DFT results

Lu2O3 in Ia-3
functional: DFT-LDA
a-axis lattice constant: 10.209 Å
measured: a = 10.37 Å (cubic)

KF in Fm-3m
functional: r2SCANh
theoretical min. direct gap: 7.93 eV
measured: band gap 10.9 eV

L21 Fe2VSn
functional: optB88-vdW
remark: in its own antiferromagnetic order
magnetization M: 0.00 Bohr magnetons per atom

cubic Ni2MnGa in Fm-3m
functional: HSE06 hybrid DFT
spin magnetic moment of Ni: 1.00 μB
spin magnetic moment of Mn: 4.05 μB
measured: ordered moment 0.24 μB (L2_1, for Ni, extrapolated to 0 K, polarised neutron scattering), ordered moment 3.05 μB (for Mn, 220 K, powder neutron diffraction)

hcp lutecium
functional: OFR2
a-axis lattice constant: 3.467 Å
c: 5.396 Å
measured: a = 3.5, c = 5.56 Å (hcp, 298 K)

indium(III) antimonide
functional: HSE06 hybrid DFT
V/N: 35.1 Å^3/atom
measured: volume 33.85 Å³/atom (diffraction)

orthorhombic Cs2MgGe3Se8 in P2_12_12_1
functional: HSE06 hybrid DFT
V/N: 34.3 Å^3/atom
measured: volume 30.95 Å³/atom (293 K, diffraction)

alpha-pentatantalum trisilicide
functional: PET-OMat (a learned potential that was trained on PBE), at its own relaxed structure and not DFT's
ΔEf: -0.61 eV per atom
measured: formation enthalpy -76 kcal/mol (298 K)

rock-salt thulium monoarsenide in Fm-3m
functional: B3LYP
V/N: 24.3 Å^3/atom
measured: volume 23.28 Å³/atom (diffraction)

fluorite-type lanthanum dihydride
functional: DFT (PBEsol)
V/N: 14.6 Å^3/atom
measured: volume 15.17 Å³/atom (diffraction)

orthorhombic barium diiodide in Pnma
functional: r2SCAN meta-GGA
a-axis lattice constant: 8.995 Å
unit-cell parameter b: 5.377 Å
c: 10.807 Å
measured: a = 8.922, b = 5.304, c = 10.695 Å (diffraction, on the paper's own axes)

monoclinic Ba3V4O13 in C2/c
functional: BLYP
remark: it relaxed far from the starting structure
εs: 11.1
measured: static permittivity 9.6 (polycrystal, microwave dielectric measurement)